At the PBEsol level, MgCdGa4O8 (F-43m) shows an a-axis length of 8.511 angstrom, a D_calc of 5.857 g/cc, a mean NN distance of 2.009 angstrom and a mean Ga–neighbor distance (6 nearest neighbors) of 2.010 angstrom.
According to r2SCAN, rhombohedral TaHfCN (R3m) has an a-axis length of 3.178 angstrom and a unit cell dimension c of 15.66 angstrom.
According to PBEsol, rhombohedral AlIn2ScO6 (R3) has an a-axis length of 5.265 angstrom and a unit cell dimension c of 13.96 angstrom.
At the r2SCAN level, a Sn_In center in monoclinic Al2GaIn2Sb5 (Cm) (1 out of 6) shows an a-axis length of 7.741 angstrom, a lattice parameter b of 22.49 angstrom, a unit cell dimension c of 4.472 angstrom, a mean distance between the dopant and its 4 nearest neighbours of 2.870 angstrom and a relative change in volume per atom of 1.092 %.
At the PBE level, a Hf_Zr center in trigonal WZrC (P3m1) (1 out of 9) shows an a-axis length of 3.140 angstrom, a unit cell dimension c of 5.069 angstrom, a mean distance between the dopant and its 3 nearest neighbours of 2.274 angstrom and a relative change in volume per atom of -0.241 %.
At the PBE level, a N_S center in monoclinic Zr2O2TeS (P21) (1 out of 4) shows an a-axis length of 6.147 angstrom, a lattice parameter b of 5.903 angstrom, a unit cell dimension c of 5.871 angstrom, a mean dopant–nearest-neighbour distance of 1.991 angstrom and a relative change in volume per atom of 2.110 %.
At the PBEsol level, a Zn_Al center in cubic AlCsO2 (Fd-3m) (1 out of 8) shows an a-axis length of 8.189 angstrom, a mean distance between the dopant and its 4 nearest neighbours of 1.894 angstrom and a relative change in volume per atom of 2.559 %.
According to PBEsol, trigonal CrPtSb2 (P-3m1) has an a-axis length of 4.127 angstrom, a unit cell dimension c of 5.445 angstrom, a D_calc of 10.14 g/cc, a mean NN distance of 2.733 angstrom and a minimum nearest-neighbour distance of 2.723 angstrom.
At the PBEsol level, a Ga_Si center (site 1 of 7) in 21R-SiC (R3m) (doped with 4.76% gallium) shows an a-axis length of 3.089 angstrom, a unit cell dimension c of 53.09 angstrom, a mean distance between the dopant and its 4 nearest neighbours of 1.999 angstrom and a relative change in volume per atom of 0.894 %.
According to PBEsol, monoclinic SnZn2SiO6 (P21/c) has an a-axis length of 5.057 angstrom, a lattice parameter b of 5.129 angstrom and a unit cell dimension c of 8.957 angstrom.
According to PBE+D3(BJ), Cl substituting for Te in WTiS2Te2 (P-6m2) (25% Cl) has an a-axis length of 3.252 angstrom, a unit cell dimension c of 13.07 angstrom, a mean distance between the dopant and its 3 nearest neighbours of 2.459 angstrom and a relative change in volume per atom of -2.572 %.
At the PBEsol level, B20 RhGe (P213) shows an a-axis length of 4.863 angstrom, a D_calc of 10.14 g/cc, a mean NN distance of 2.447 angstrom and a minimum nearest-neighbour distance of 2.447 angstrom. Experiment gives it a = 4.862 Å. Experiment gives RhGe (Pnma) a density of 9.7 g/cm³ (experimental, not X-ray).
According to PBEsol, a Si_P center (site 1 of 5) in trigonal Al3Ga3P5As (P3m1) (doped with 5% silicon) has an a-axis length of 3.868 angstrom, a unit cell dimension c of 19.22 angstrom, a mean distance between the dopant and its 4 nearest neighbours of 2.399 angstrom and a relative change in volume per atom of 0.365 %.
According to PBE, a Sn_As center in orthorhombic ordered InP0.75As0.25 (Amm2) (1 out of 4) has an a-axis length of 4.226 angstrom, a lattice parameter b of 8.549 angstrom, a unit cell dimension c of 12.14 angstrom, a mean distance between the dopant and its 4 nearest neighbours of 2.762 angstrom and a relative change in volume per atom of 1.411 %.
At the PBEsol level, a thin film exposing the (0001) face of SnMo3 (slab thickness of about 9 Å) shows an a-axis length of 5.700 angstrom, a mean NN distance of 2.659 angstrom and a separation of the outermost nuclei along the surface normal of 7.628 angstrom.
According to PBEsol, Ni substituting for Pd in IrPdGe (P4/nmm) (1 in 8) has an a-axis length of 3.866 angstrom, a unit cell dimension c of 6.135 angstrom, a mean dopant–nearest-neighbour distance of 2.381 angstrom and a relative change in volume per atom of -0.496 %.
According to LDA, a Ni_Li center (site 2 of 2) in trigonal FeLi3F6 (P-31m) (1 out of 9) has an a-axis length of 4.798 angstrom, a unit cell dimension c of 4.813 angstrom, a mean distance between the dopant and its 6 nearest neighbours of 1.929 angstrom and a relative change in volume per atom of 3.103 %.
At the PBEsol level, a Ge_Ga center (site 1 of 2) in monoclinic AlGaInP3 (C2) (1 out of 6) shows an a-axis length of 5.604 angstrom, a lattice parameter b of 16.76 angstrom, a unit cell dimension c of 5.605 angstrom, a mean distance between the dopant and its 4 nearest neighbours of 2.401 angstrom and a relative change in volume per atom of 0.354 %.
According to PBE, Zr substituting for Nb in NbAs (I41md) (5.56% Zr) has an a-axis length of 3.478 angstrom, a unit cell dimension c of 11.81 angstrom, a mean distance between the dopant and its 6 nearest neighbours of 2.683 angstrom and a relative change in volume per atom of 0.833 %.
According to PBE, cubic In3BaNaP4 (P-43m) has an a-axis length of 6.457 angstrom, a D_calc of 3.878 g/cc, a mean NN distance of 2.695 angstrom and a mean In–neighbor distance (4 nearest neighbors) of 2.740 angstrom.
According to r2SCAN, ZrTi4N5 (C2/m) has an a-axis length of 10.13 angstrom, a lattice parameter b of 3.054 angstrom and a unit cell dimension c of 7.487 angstrom.
According to PBE, a Ga_Mn center in monoclinic MnBa2O3 (C2/c) (1 out of 4) (remark: not the ground state) has an a-axis length of 5.811 angstrom, a lattice parameter b of 11.64 angstrom, a unit cell dimension c of 12.85 angstrom, a mean distance between the dopant and its 4 nearest neighbours of 1.887 angstrom and a relative change in volume per atom of -0.573 %.
At the PBE level, a (11-20) film of AuPdSn2 (about 8 Å thick) shows an a-axis length of 5.694 angstrom, a lattice parameter b of 7.324 angstrom, a mean NN distance of 2.747 angstrom and a separation of the outermost nuclei along the surface normal of 6.384 angstrom.
At the r2SCAN level, cubic VC shows an a-axis length of 4.148 angstrom. Experimentally, it has a = 4.15 Å (NaCl type).
According to PBEsol, monoclinic Ni5Pt (C2/m) has an a-axis length of 12.93 angstrom, a lattice parameter b of 2.567 angstrom, a unit cell dimension c of 4.322 angstrom, a D_calc of 11.95 g/cc, a mean NN distance of 2.454 angstrom and an angle β between the conventional lattice vectors a and c of 108.8 °.
According to PBEsol, a Ge_Al center (next to 6 Al, 2 Cu, 2 Mo and 2 W) in tetragonal Al5CuMoW (P4/mmm) (doped with 10% germanium) has an a-axis length of 3.760 angstrom, a unit cell dimension c of 8.161 angstrom, a mean distance between the dopant and its 12 nearest neighbours of 2.754 angstrom and a relative change in volume per atom of 0.051 %.
According to r2SCAN, an In_Si center (site 5 of 5) in monoclinic Ge7Si5 (Cm) (doped with 10% indium) has an a-axis length of 14.79 angstrom, a lattice parameter b of 3.920 angstrom, a unit cell dimension c of 9.509 angstrom, a mean distance between the dopant and its 4 nearest neighbours of 2.569 angstrom and a relative change in volume per atom of 2.338 %.
According to r2SCAN, TaWC (P3m1) has an a-axis length of 3.087 angstrom and a unit cell dimension c of 4.758 angstrom.
According to PBEsol, orthorhombic ordered WGe0.5Si1.5 (Amm2) has an a-axis length of 4.567 angstrom, a lattice parameter b of 4.571 angstrom, a unit cell dimension c of 7.910 angstrom, a D_calc of 10.55 g/cc, a mean NN distance of 2.608 angstrom and a minimum nearest-neighbour distance of 2.588 angstrom.
According to PBE, O substituting for F in Li2F (P-3m1) (1 in 9) has an a-axis length of 2.900 angstrom, a unit cell dimension c of 5.073 angstrom, a mean distance between the dopant and its 6 nearest neighbours of 1.887 angstrom and a relative change in volume per atom of 1.236 %.
At the PBEsol level, hexagonal Fe6HfGe6 (P6/mmm) (remark: not the ground state) shows an a-axis length of 4.952 angstrom, a unit cell dimension c of 7.924 angstrom, a D_calc of 9.368 g/cc, a mean NN distance of 2.471 angstrom and a minimum nearest-neighbour distance of 2.435 angstrom. As measured, it has a = 5.045, c = 8.032 Å (X-ray diffraction).
According to PBEsol, a P_Si center (next to 4 Si) in tetragonal Si3C (P-4m2) (doped with 16.7% phosphorus and biaxially strained by +1.2% in the (001) plane) has an a-axis length of 3.454 angstrom, a unit cell dimension c of 4.850 angstrom, a mean distance between the dopant and its 4 nearest neighbours of 2.264 angstrom and a relative change in volume per atom of -2.420 %.